## EuTiO₃ [I4/mcm, no. 140], +1.2% biaxial strain in the (001) plane
MACE-MPA-0 (machine-learned potential) results
strain energy: 3.127 meV atom⁻¹
average in-plane normal stress (+ tensile, − compressive): 3.365 GPa

## ZrSiO₄ [Cmmm, no. 65]
PBEsol results
ε(0): 27.9
expt.: ZrSiO4 (phase not stated): static permittivity 12.6

## Cs2Ge2Cl3Br3 [Cm]
SevenNet-0 (machine-learned potential) results
softest optical mode frequency at q = 0 (negative if unstable): 10.18 cm-1

## tetragonal CsAuCl₃ perovskite, +0.8% uniaxial strain along [001]
MACE-MPA-0+D3(BJ) (machine-learned potential) results
average volume per atom: 30.5 A^3/atom
expt.: unstrained CsAuCl3 (I4/mmm): volume 30.49 Å³/atom (diffraction)

## Sr2MnO4 [I4/mmm]
WC results
remark: not the ground state; doubtful: it includes the strain energy of another functional's geometry
formation energy per atom: -2.79 eV atom⁻¹

## MgCd₂ZnO₄ [P3m1, no. 156]
MACE-MPA-0 (machine-learned potential) results
bulk elastic modulus: 99 GPa

## CdHgSe₂ [P3m1, no. 156], on the lattice of CdHgS2
B3PW91 results
calculated bandgap energy: 1.07 eV

## Ga₂TeSe [R3m, no. 160]
LDA results
average volume per atom: 26.5 A^3/atom